Calculated properties

When Ag4O3 (I41/amd) is calculated with hybrid DFT (HSE06), the calculated band-gap energy is 1.21 eV. We ran r2SCAN+rVV10 on NiTe (nickel(II) telluride) (P42/m) and found that its calculated band-gap energy is 0.00 eV. We ran DD-RSH-CAM with spin-orbit coupling on Hf2TiO6 (P42/mnm) and found that its calculated band-gap energy is 5.48 eV. When stannite Cu2HgGeTe4 (I-42m) is calculated with r2SCANh, the calculated band-gap energy is 0.37 eV. We ran hybrid DFT (HSE06) on ZnAlAsS (Pmn21) and found that its calculated band-gap energy is 2.49 eV. In experiments on MnSb2O6 (P321), the band gap is 1.78 eV (nanostructure, photoacoustic spectroscopy). We ran hybrid DFT (HSE06) on MnSb2O6 (P-31m) and found that its calculated band-gap energy is 2.83 eV. When PrBi7Sn6O24 (P1) is calculated with hybrid DFT (HSE06) (remark: 4f levels left out), the calculated band-gap energy is 2.80 eV. When Sc3AlO (Pm-3m) is calculated with DFT (r2SCAN), the calculated band-gap energy is 0.00 eV. When Pr17Dy6ScO36 (P1) is calculated with DFT (r2SCAN) (remark: 4f levels left out), the calculated band-gap energy is 4.39 eV. In experiments on Cu2HgGeS4 (Pmn21), the band gap is 1.6 eV (high-temperature orthorhombic). When wurtzstannite Cu2HgGeS4 is calculated with hybrid DFT (HSE06), the calculated band-gap energy is 1.19 eV. We ran HSE06+D3 on TbTeI (Pmmn) (remark: 4f levels left out) and found that its calculated band-gap energy is 1.85 eV. When Ni7Zn (Fm-3m) is calculated with DFT (r2SCAN), the calculated band-gap energy is 0.00 eV. When MnRuSb6 (C2/m) is calculated with DFT (r2SCAN), the calculated band-gap energy is 0.00 eV. When PtSnTe (P213) is calculated with hybrid DFT (HSE06), the calculated band-gap energy is 0.25 eV. When CuAl0.5Ga0.5Se2 (alloy) is measured, the band gap is 2.21 eV (single crystal, 10 K, from A exciton series, wavelength-modulated reflectivity). When Cu2GaAlSe4 (I-4) is calculated with DD-r2SCANH with spin-orbit coupling, the calculated band-gap energy is 1.79 eV. We ran hybrid DFT (HSE06) on GaAl7P8 (F-43m) and found that its calculated band-gap energy is 2.27 eV. We ran DFT (r2SCAN) on Tb2PdGe2 (C2/m) (remark: 4f levels left out) and found that its calculated band-gap energy is 0.00 eV. We ran r2SCAN+U on monoclinic LiMnO2 (C2/m) and found that its calculated band-gap energy is 2.09 eV. When Ge3As2P (C2/m) is calculated with DD-r2SCANH with spin-orbit coupling, the calculated band-gap energy is 1.34 eV. We ran hybrid DFT (HSE06) on NdHfSbO6 (P312) (remark: 4f levels left out) and found that its calculated band-gap energy is 5.18 eV. When ZrP2S7 (Fddd) is calculated with hybrid DFT (HSE06), the calculated band-gap energy is 2.51 eV. When BaSn2Br6 (P-31m) is calculated with HSE06+D3, the calculated band-gap energy is 3.32 eV. We ran hybrid DFT (HSE06) on Rb2Pd3S4 (Fddd) and found that its calculated band-gap energy is 2.29 eV. We ran r2SCANh on Ca23GaSn4O32 (Cm) and found that its calculated band-gap energy is 1.35 eV. We ran hybrid DFT (HSE06) on ZnIn2GeO6 (R3) and found that its calculated band-gap energy is 3.22 eV. We ran GW (G0W0@r2SCAN) on CdAl4Sb4S (R3m) (start: r²SCAN) and found that its calculated band-gap energy is 1.56 eV. We ran hybrid DFT (HSE06) on YSBr (Pmmn) and found that its calculated band-gap energy is 3.84 eV. In experiments on YZnAsO (P4/nmm), the band gap is 1.9 eV (optical). When YZnAsO (P4/nmm) is calculated with DD-RSH-CAM with spin-orbit coupling, the calculated band-gap energy is 1.78 eV. When PbNbTe6 (C2/m) is calculated with r2SCAN+rVV10, the calculated band-gap energy is 0.00 eV. When Cu4Te5Se (Pmmn) is calculated with hybrid DFT (HSE06), the calculated band-gap energy is 0.00 eV. We ran r2SCANh on NaLi15Ta16O48 (P-1) and found that its calculated band-gap energy is 4.71 eV. We ran hybrid DFT (HSE06) on TiSi2O6 (C2/c) and found that its calculated band-gap energy is 5.31 eV.